(11-23)[1-100] symmetric tilt grain boundary in AlB2-type TiB2; RPBE (remark: not checked against measurements); work of separation per unit area: 3.80 J/m²
an S vacancy near the interface of h-BN on monolayer MoS2, 1.5 Å into the monolayer MoS2 from interface 1, total charge 0, reaction: the S vacancy + H2 → 2 H on its cations; HSE06+D3(BJ) + transition-state theory with a kT/h prefactor (remark: one path at one site in one model; may include a change elsewhere in the stack; a lower spin state wasn't relaxed; not checked against measurements); log10 of the ZPE-corrected forward rate constant in s⁻¹ at 125 °C: 9.9; log10 of the ZPE-corrected forward rate constant in s⁻¹ at 400 °C: 11.4; decadic logarithm of the ZPVE-corrected rate constant of the reverse reaction in s⁻¹ at 125 °C: -0.7; decadic logarithm of the ZPVE-corrected rate constant of the reverse reaction in s⁻¹ at 400 °C: 5.1
clean TiN(100), bis(ethylbenzene)molybdenum adsorbed, surface cell area 1.16 nm²; r2SCAN+rVV10; shortest adsorbate–surface H–Ti distance (H of the adsorbate, Ti of the surface): 2.49 Å; sum of the Bader net atomic charges over the adsorbed molecule: -0.10 e
single F atom inserted into amorphous WSi₂, single-cell value, strongest binding site, Si neighbor distances 1.73/2.36/2.45 Å, w/o ZPE; RPBE on rescaled r2SCAN geometries (remark: not checked against measurements; a learned potential made the glass); energy of solution per solute atom at the most favorable site with respect to gas-phase F₂: -2.21 eV
gas-phase reaction WCl4(NH2)2 → WCl3(NH2)2 + Cl; ωB97M-V//PBE0-D3(BJ); bond-breaking enthalpy at 298 K: 186.4 kJ mol⁻¹; ΔG_r at 298 K and 1 bar: 143 kJ mol⁻¹; ΔG_r at 500 K and 1 bar: 112 kJ mol⁻¹; ΔG_r at 700 K and 1 bar: 81 kJ mol⁻¹
monoclinic HfO₂, potassium hopping between interstitial positions, path: the lowest for long-range travel along one line, charge +1; DFT (PBEsol) (remark: a rival form or path lies close; not checked against measurements); migration volume (positive if pressure raises the barrier): 8.5 Å³; strain derivative of the migration barrier for biaxial strain in the (001) plane (tensile positive): -117 meV/%; slope of the hopping barrier versus tensile strain for uniaxial loading along [100]: -79 meV/%
aqueous reaction of H₃PO₄ with BF₂-OSi(OH)₃ (a model cluster for borosilicate glass) that breaks the B–O bond, 3 extra explicit H2O, [etchant] = 1 M, associative pathway; r2SCAN-D4/SMD//B3LYP-D4 (remark: this method missed its lab check; the change with temperature is unreliable; rough, as its top isn't a saddle); log10(k_Eyring/s⁻¹) per bond at 80 °C with 1 mol/L etchant: 2.4; log10(k_Eyring/s⁻¹) per bond at 160 °C with 1 mol/L etchant: 4.5
amorphous 2:1:2 indium-gallium-zinc oxide, O atom (bonded to 1 In, 1 Ga and 1 Zn; 1.77 Å from the defect) at interstitial H (charge +1; as a hydroxyl; nearest metals Zn at 2.4 Å, In at 2.5 Å, Ga at 2.5 Å, Ga at 2.5 Å and Zn at 2.6 Å); LAK on r2SCAN geometries (remark: such values missed their lab check; a learned potential made the glass; the sign means little, as η is near 1); ¹⁷O quadrupole coupling C_Q (eQV_zz/h): -1.76 MHz
Ca and Zr co-doped wurtzite GaN (4.17% and 4.17% of cation sites, respectively), unstressed, disorder represented by a single Ga₄₄Ca₂Zr₂N₄₈ quasirandom cell; DFT (PBEsol) (remark: not checked against measurements); kt²: 2.7 %
rutile GeO2 [P42/mnm], P on Ge's site; hybrid DFT (HSE06) (remark: a further charge may be stable; this method missed its lab check); highest stable charge state: 1 e; lowest stable net charge: 0.00 e
reaction Ru(EtCp)2* → Ru(cyclo[C(CHCH3)CHCHCHCH])(EtCp)* + H* on Ru(0001) precovered with 0.6 (EtCp) per nm², supercell area of 1.59 nm²; RPBE//rev-vdW-DF2; ΔE_TS relative to the clean surface (gas-phase reference for both): 0.34 eV
wurtzite GaN with Zn on 16.7% of the cation sites and Si on 16.7% of the cation sites, stress-free, one quasi-random Ga32Zn8Si8N48 cell, single domain; r2SCAN+rVV10 (remark: not checked against measurements); C11: 357 GPa; C12: 135 GPa; C13: 101 GPa; C33: 395 GPa; C44: 95 GPa
O interstitial in amorphous In-Ga-Zn-O (In:Ga:Zn = 3:1:1), at a site where it rests at charge 0 as a peroxide ion, with O bonded to In at 2.16 Å, In at 2.26 Å, In at 2.42 Å, and O bonded to In at 2.23 Å, In at 2.30 Å, In at 2.35 Å; DD-PBE0 (remark: a learned potential made the glass; not checked against measurements, and a related check on crystals missed; a single hole may be bound too weakly; one site in one model); E_c − ε(0/-1): 0.36 eV; E_c − ε(-1/-2): 1.15 eV; ε(0/-1) − E_v: 2.72 eV; ε(-1/-2) − E_v: 1.92 eV
Si(100)-(2×1), with one H on each dimer atom, after replacing 6.8 H per nm² by Br, reaction H(surface) + 1/2 Br2(g) → Br(surface) + 1/2 H2(g), 1.18 nm² cell; r2SCAN+rVV10 (remark: this method missed its lab check on metals); mean ΔE_rxn from zero up to this coverage: -1.38 eV
decomposition of adsorbed CH₃C to adsorbed CH₃ and adsorbed atomic carbon on Si-terminated TaSi₂(101̄2); harmonic transition-state theory on optB88-vdW//rev-vdW-DF2 (remark: the same calculation in rev-vdW-DF2 missed its lab check on barriers; the surface itself rearranges); base-10 logarithm of the forward reaction rate constant in s⁻¹ at 200 °C: -7.2; base-10 logarithm of the forward reaction rate constant in s⁻¹ at 300 °C: -3.6; base-10 logarithm of the forward reaction rate constant in s⁻¹ at 400 °C: -1.0; log10(k_rev/s⁻¹) at 300 °C, per site at unit coverages: 0.6
ordered Hf₀.₅Zr₀.₅O₂ [Pc], oxygen vacancy next to a substitutional nitrogen impurity at the oxygen site (V_O–N_O), polar orthorhombic phase, Hf and Zr in alternate (001) planes, charge 0, spin 1/2, on the O site with 1 Hf and 2 Zr at a mean 2.11 Å and the O site with 2 Hf and 2 Zr at a mean 2.19 Å, about C1 symmetry, nucleus: O with 2 Zr at 2.14 to 2.16 Å and 2 Hf at 2.14 to 2.28 Å, 2.16 Å from the atom with the most spin; r2SCAN on HSE06 geometries (remark: in a test radical the isotropic part was over 25% off the all-electron value); ¹⁷O isotropic hyperfine coupling constant: -16.2 MHz; A_dip(¹⁷O) (A∥ = A_iso + 2A_dip): -2.23 MHz
dissociation of RhHCl₂ into RhHCl and Cl in the gas phase; ωB97M-V//ωB97X-D3(BJ) (remark: not checked against measurements; a ground state's spin is unsure); bond dissociation energy D_0: 2.84 eV
gas-phase dissociative ionization e⁻ + c-C2H4O → C2H3O (SMILES [CH]1CO1) + H⁺ + 2 e⁻, parent molecule: ethylene oxide; CCSD(T)//ωB97X-D3(BJ); reaction threshold energy from thermochemistry at 0 K: 18.02 eV
beta-SiB₃; optB88-vdW//rev-vdW-DF2 (remark: on a k-mesh that can miss the band edges); calculated VBM–CBM gap: 1.51 eV [measured: band gap 2.0 eV (diffuse reflectance)]
Si dangling bond (three Si back bonds) near the interface of Hf₀.₅Zr₀.₅O₂/SiO₂/Si(001), in the silicon layer, 0.7 Å away from interface 4 with SiO₂, bottom (001) face; hybrid DFT (HSE06) (remark: one site in one model; this method failed its lab check); vertical (Franck–Condon) transition level from charge state 0 to -1, above E_V of Si: 1.09 eV; E_relax after vertical transition (0 → -1): 0.31 eV; vertical (Franck–Condon) transition level from charge state -1 to 0, above E_V of Si: 0.36 eV; E_relax after vertical transition (-1 → 0): 0.42 eV; configuration-coordinate difference ΔQ between the 0 and -1 charge states: 2.8 amu^½ Å
α-quartz SiO2 [P3221], Ga on Si's site next to interstitial H, charge -1, spin 1/2, about C1 symmetry, nucleus: O with 1 Si at 1.59 Å, 1 H at 1.66 Å and 1 Ga at 1.93 Å, 1.93 Å from the atom with the most spin; PBEsol on HSE06 geometries (remark: this charge is never the stable one); ¹⁷O isotropic hyperfine coupling constant: -75.3 MHz; A_dip(¹⁷O) (A∥ = A_iso + 2A_dip): -12.4 MHz; Voronoi atomic spin population ρ: 0.085 electrons
Mo(CO)6 adsorbed on fluorinated monoclinic ZrO2(-111), with 18.0 F per nm², coverage 0.75 per nm², intact; HSE06-D3//r2SCAN+rVV10 (remark: not checked against measurements; the surface is metastable, as it has a lower form; a bond of the surface opens); E_ad (negative values indicate attraction to the surface): -0.81 eV
pristine Cu(111), reaction Ru(dmbd)(CO)3 → Ru(dmbd)(CO)2* + CO* (Ru(dmbd)(CO)3 = tricarbonyl(2,3-dimethylbutadiene)ruthenium) at a full inhibitor layer of acetic acid (bound by AcOH → C2H3O2* + ½ H2; 6.7 per nm²), less one molecule per cell,, cell footprint 1.48 nm², gas pressure set to 10 Pa; transition-state theory on r2SCAN+rVV10 (remark: not checked against measurements; a higher saddle may lie on the way; a product has no bond to the surface, and might desorb; a surface atom is drawn up, over an unknown barrier; an unconfirmed saddle; the product can fall back, so it assumes a further step that takes 1 s; with estimated vibrations); log10 of the net rate per site in s⁻¹ at 150 °C, ignoring competing reactions: -27.4; log10 of the net rate per site in s⁻¹ at 250 °C, ignoring competing reactions: -23.0; log10 of the net rate per site in s⁻¹ at 350 °C, ignoring competing reactions: -21.5
aq. HO₂⁻ oxidation of Ge(GeH₃)₂(OH)-SiH₃ (Ge-Si bond, cluster model for SiGe), stepwise oxidation mechanism, 3 additional explicit waters, etchant concentration 1 mol/L; ωB97M-V/C-PCM//B3LYP-D4 (remark: this method missed its lab check; no saddle was found, so a constrained structure stands in for it); free energy of the second transition state (Ge–Si bond breaking) relative to the isolated reactants at 25 °C: -6.4 kJ mol⁻¹